Calculated properties

tetragonal MnCuAs [P4/nmm] was studied in r²SCAN, where its average volume per atom equals 15.1 A^3/atom.

GaAs doped with Si to 1×10¹³ cm⁻³ at a strain of −0.31% was studied in VASP (r2SCAN) (remark: the next with an even envelope), where its separation from the next energy level equals 11.7 meV.

2-CN-substituted Mg-based ZIF with N at ring positions 4 and 5 was studied in our DFT code (PBE-D4), where its mass density equals 0.763 g/cc and its LCD equals 9.92 Å.

Within r2SCAN+rVV10, NbOCl2F [P-1] is found to have a net spin moment of 0.00 μB/atom.

In the lab, PbCl2 (Pnma) shows a band gap of 4.88 eV (orthorhombic, 298 K). Within HSE06, cotunnite (PbCl2) [No. 62] is found to have a theoretical E_g of 4.81 eV.

Within PBE, H–Si(NH)–CH2–Si–OCH3 dimers at +1.5% strain is found to have a destabilisation due to strain and steric congestion of 1.37 eV per dimer and an ionization energy E_I of 3.50 eV.

cubic ZrSrO3 was studied in HSE06, where its theoretical E_g equals 4.88 eV.

β-K2SO4-type ZnCs2Cl4 was studied in r²SCAN, where its net spin moment equals 0.00 μB/atom.

Within r2SCAN+rVV10, SrBNCl2 [No. 150] is found to have an average volume per atom of 22.7 A^3/atom.

Within RPBE, the (101) facet of SnNi2Hf2 [No. 136] is found to have an E_ads(Cl) from RPBE of -1.86 eV, an energy of adsorption of OH (GGA-RPBE) of -1.35 eV and a RPBE adsorption energy of Cl relative to that of OH of -0.50 eV.

When UOTe (P4/nmm) is measured, the volume is 20.12 Å³/atom (diffraction). Within HSE06, UOTe [No. 129] is found to have an average volume per atom of 20.0 A^3/atom.

RbTaB2O6 [No. 166] was studied in r²SCAN, where its average volume per atom equals 13.2 A^3/atom.

The (201) surface of Fe2AlSi3 [P4/nmm] was studied in r²SCAN (remark: on (201), nearest to Fe), where its E_a(H2(g) dissociative adsorption, r2SCAN) equals 0.07 eV, its energy barrier for H2 dissociation from the molecularly adsorbed state (r²SCAN) equals 0.00 eV, its r2SCAN saddle-point energy for H2 dissociation equals -0.69 eV and its r²SCAN co-adsorption energy of adjacent H2 fragments equals -1.06 eV.

The (001) surface of CsTiPt5Pb2 [P4/mmm] (another cut) was studied in r2SCAN+rVV10, where its surface energy γ equals 0.67 J m⁻².

Within our DFT code (PBEsol), GaAs: GaAs with 1 Te added and 3 As removed, in charge state −1, structure 3885e4 is found to have an energy difference ΔE with respect to the starting configuration of 0.08 eV.

Within r²SCAN, PbRu2Th2 [No. 65] is found to have an average volume per atom of 24.0 A^3/atom.

Within HSE06, CdHF13As2 [No. 14] is found to have a theoretical minimum vertical gap between the valence and conduction bands of 7.01 eV.

In the lab, Mn2ErGe2 (I4/mmm) shows an ordered moment of 6.81 μB (polycrystal, for Er, 1.8 K, neutron powder diffraction). Within r²SCAN, Mn2ErGe2 [No. 139] (remark: 4f moments left out) is found to have a largest local moment of 3.49 μB, a saturation magnetic polarisation J_s of 0.00 T, a spin polarization ratio at the Fermi energy (absolute value) of 0.0 % and an energy by which FM order is favored over the best competing order of -43 meV per magnetic atom.

Within PBE, the (10-14) facet of NbCaN2 [No. 166] is found to have a work function Φ of 2.30 eV.

Within r²SCAN, ThNBr [No. 129] is found to have an average volume per atom of 22.5 A^3/atom.

BeLiN [No. 14] was studied in r²SCAN, where its mass density equals 2.10 g/cc, its energy above the convex hull of competing phases equals 46 meV per atom and its atomisation energy per atom equals 4.34 eV atom⁻¹.

In experiments on Sr4PtO6 (R-3c), the volume is 14.81 Å³/atom (diffraction). Sr4PtO6 [R-3c] was studied in r²SCAN, where its average volume per atom equals 14.8 A^3/atom.

Within r²SCAN, Li2AcSn [Fm-3m] is found to have a formation enthalpy of -0.47 eV atom⁻¹.

The (10-1) surface of NiSe2 [P-1] (no spin) was studied in r2SCAN+rVV10, where its surface energy γ equals 0.55 J m⁻².

Within r²SCAN, Cu2InAlO4 [C2/c] is found to have a mass density of 5.92 g/cc, an energy above the convex hull of competing phases of 56 meV per atom and an atomisation energy per atom of 4.91 eV atom⁻¹.

Na2PbCl6 [R-3] was studied in r2SCAN+rVV10, where its mass density equals 3.31 g/cc, its energy above the convex hull of competing phases equals 21 meV per atom and its atomisation energy per atom equals 2.94 eV atom⁻¹.

LiCe2N3 [Immm] was studied in r2SCAN+rVV10, where its net spin moment equals 0.00 μB/atom.

Within HSE06, YNaS2 [No. 166] is found to have a theoretical minimum vertical gap between the valence and conduction bands of 4.17 eV.

PbPdRuTh2 [No. 26] was studied in PBEsol, where its net spin moment equals 0.00 μB/atom.

Ca2SiS4 [Fd-3m] was studied in r²SCAN, where its net spin moment equals 0.00 μB/atom.

Within our DFT code (PBEsol), BN: monolayer hexagonal BN with 2 O added, and 1 B and 2 N removed, structure 0eb589 is found to have an energy difference ΔE with respect to the starting configuration of 2.58 eV.

HfNF [Fddd] was studied in r²SCAN, where its mass density equals 9.42 g/cc, its energy above the convex hull of competing phases equals 39 meV per atom and its atomisation energy per atom equals 6.82 eV atom⁻¹.